Simulation summary

| formula | space group | system | experiment | theory | mean atomic volume [Å³/atom] |
|---|---|---|---|---|---|
| Mg2Cd2Se3Te | Cm | -1.2% biaxial strain in the (001) plane | - | DFT-PBE | 30 |
| rutile CrO2 | P42/mnm | started as rutile | volume = 9.50 Å³/atom (diffraction) | MACE-MPA-0 (machine-learned potential) | 10 |